Computed values

formula; symmetry; system; expt.; method; volume per atom [Å^3/atom]
orthorhombic indium vanadate; -; -; volume = 13.53 Å³/atom (diffraction); PET-OMAD-S (machine-learned potential); 14
AgGaSe2 (silver gallium selenide); #115; -; AgGaSe2 (I-42d): volume = 24.26 Å³/atom (diffraction); TPSS; 25
MgPb2SnS4; #12; -; -; MACE-MPA-0 (machine-learned potential); 24
Hf4In; Immm; -; -; DFT-PBEsol; 21
SrMg2P2; #139; -; -; DFT-r2SCAN; 23
A15 Cr3Rh; Pm-3n; -; -; DFT-r2SCAN; 12
InSb; P4/nmm; -; InSb (F-43m): volume = 34.12 Å³/atom (diffraction); PET-OMAD-S (machine-learned potential); 28
Ag2ZnCdInGa; Pm; 1 + 1 superlattice; -; DFT-PBEsol; 18
YPt2Pb; #194; -; -; DFT-PBEsol; 20
V3Ni; #223; -; -; DFT-PBEsol; 12
PrFeGe2; #63; -; -; PET-OMat-S (machine-learned potential); 19
CaLaTeSe; #123; 3/3 SL; -; PET-OMAD-S (machine-learned potential); 29
YAgO2; #194; -; -; DFT-r2SCAN; 16
Fe6Al2N; #123; -; -; DFT-PBEsol; 11
Rb2InGaAs2H2; P3m1; 3 + 3 superlattice; -; DFT-PBEsol; 24
full-Heusler Fe2TiGe; -; -; -; DFT-r2SCAN; 12
BaCaCuZn4Ge3; #115; 2/2 SL; -; DFT-HSE06; 20
anatase titanium dioxide; -; -; volume = 11.37 Å³/atom (298 K, diffraction); CHGNet 0.3.0 (machine-learned potential); 12
LaYN2; P4/mmm; 1 + 1 superlattice; -; PET-OMat-S (machine-learned potential); 17
SrZnIn2Pb; #107; -; -; DFT-r2SCAN; 28
Al6BiSbTe4; #129; 2/2 SL; -; PET-OMAD-S (machine-learned potential); 24
δ-AuSn; #194; -; volume = 22.35 Å³/atom (diffraction); WC; 23
Ir2SiGeP2; Pm; 1 + 1 superlattice; -; PET-OMAD-S (machine-learned potential); 15
CMo2; #164; -; -; AM05; 12
Pd3CuAgSb; Pmma; 2 + 2 superlattice; -; DFT-r2SCAN; 16
GdZr2Pd2; #139; -; -; PET-OMat-S (machine-learned potential); 23
Sn3Pb3Se2Te4; #6; -; -; DFT-PBEsol; 31
K2Na2PoTe; #99; 1/1 SL; -; DFT-r2SCAN; 36
BaPtSnGe2; #107; -; -; HISS; 23
BaCaSeTe; #11; -; -; DFT-r2SCAN; 34
Co4NiPt; #31; 2/2 SL; -; SevenNet-0 (machine-learned potential); 12
CrFeIr2; Pmm2; 1 + 1 superlattice; -; SevenNet-0 (machine-learned potential); 13